Simulation summary

r²SCAN predicts that Ca5(HAsO4)2(AsO4)2·4H2O in #15 has a volume of 11.8 Å³ per atom. Measurements on it find a volume of 11.96 Å³/atom (diffraction).
r²SCAN gives BaH2TeO2F4 in #31 a volume of 13.7 Å³ per atom.